Benchmark for HoIn3 (Pm-3m)

Volume. Calculations give 24.16 Å³/atom with r2SCAN, 24.93 Å³/atom with PBE, 24.97 Å³/atom with SevenNet-0 (machine-learned potential), 23.71 Å³/atom with PBEsol and 26.18 Å³/atom with BEEF-vdW. In the lab it is 23.86 Å³/atom (diffraction) and 23.91 Å³/atom (diffraction).

Lattice constant a. Calculations give 4.56 Å with PBEsol. In the lab it is 4.573 Å (diffraction) and 4.57 Å (ordered Cu3Au type).